formula & space group & system & theory & remark & result & measured \\
\hline
LaBi2FeO6 & R3 & - & PET-OMat-S (machine-learned potential) & - & lowest optical phonon at the zone centre (negative if imaginary) 75.53 cm⁻¹ & - \\
WC-type NbN & P-6m2 & -0.5% biaxial strain in the (0001) plane & DFT-PBE & - & lowest optical phonon at the zone centre (negative if imaginary) 511.6 cm⁻¹ & - \\
wurtzite ZnS & P63mc & -2.4% biaxial strain in the (11-20) plane & DFT-PBE & - & lowest optical phonon at the zone centre (negative if imaginary) 63.47 cm⁻¹; mean electronic relative permittivity 5.848; long-wavelength refractive index (mean over directions) 2.418 & unstrained ZnS (F-43m): refractive index = 2.37 (at 589 nm); unstrained ZnS (phase not stated): electronic permittivity = 5 \\
ordered MnZr0.5Ti0.5O3 & R3 & - & SevenNet-0 (machine-learned potential) & not the ground state & lowest optical phonon at the zone centre (negative if imaginary) 107.1 cm⁻¹ & - \\